| compound | space group | case | theory | remark | result | lab value |
|---|---|---|---|---|---|---|
| PtCo2Si6 | Immm | - | RPBE | - | D(E) averaged from about 0.2 eV below to about 0.2 eV above EF 0.278 states/eV per atom | - |
| α-Ta | - | biaxially strained by -1% in the (001) plane | DFT (PBE) | - | cell volume per atom 18.1 Å^3/atom | unstrained Ta (Im-3m): volume 18.06 Å³/atom (diffraction) |
| ordered Ta0.25Nb0.75O2 | No. 12 | pressure: 5 GPa | DFT (PBE) | - | D(E) averaged from about 0.4 eV below to about 0.4 eV above EF 0.440 states/eV per atom | - |
| W3Re | No. 71 | uniaxial strain ∥ [001]: +3% | EAM (force field) | without LO-TO splitting | highest Γ-point phonon frequency 295 cm^-1 | - |
| double perovskite Ba2CaOsO6 | - | biaxially strained by +1% in the (111) plane | WC | not the ground state | D(E) averaged from about 0.2 eV below to about 0.2 eV above EF 0.538 states/eV per atom; spin polarization near EF 56.93 %; maximum atom-resolved spin moment 0.913 μB | - |
| trigonal BaSi2 | P-3m1 | - | PET-OMat-S (machine-learned potential) | without LO-TO splitting | highest Γ-point phonon frequency 388 cm^-1 | BaSi2 (orthorhombic, Pnma): highest zone-centre phonon 486 cm⁻¹ (film, Raman microscopy) |
| TiSiC2 | No. 156 | - | optB88-vdW | doubtful | direction-averaged hole mass mh (harmonic mean) 0.711 m_e | - |
| Ti4Ta3VC8 | C2/m | +1.2% uniaxial strain along [001] | DFT (PBE) | - | strain energy 1.991 meV atom⁻¹; uniaxial stress (+ tensile, − compressive) 5.545 GPa | - |
| ordered Hf0.25Zr0.75O2 | No. 21 | - | SevenNet-l3i5 (machine-learned potential) | - | Voigt–Reuss–Hill shear modulus 39.17 GPa; Hill-averaged Young's modulus 109.4 GPa; Poisson's ratio (Voigt–Reuss–Hill average) 0.397; polycrystalline longitudinal sound velocity 6.476 km/s; S-wave velocity of the polycrystalline material 2.677 km/s; Debye temperature ΘD from the average sound velocity 368.3 K | - |
| ordered In0.75Ga0.25As0.5Sb0.5 | No. 115 | biaxially strained by +1.5% in the (001) plane | DFT (PBE) | - | (001) out-of-plane strain -1.604 % | - |
| SbGaNAs | No. 25 | - | PBE+D3(BJ) | - | wavenumber of the lowest-lying optical phonon at the Brillouin zone centre (negative if imaginary) 64.74 cm^-1 | - |
| CuCo4AlSe8 | F-43m | -1% uniaxial strain along [111] | DFT (PBE) | doubtful: the gap is so narrow that the bands may be inverted | direction-averaged hole mass mh (harmonic mean) 0.718 m_e | - |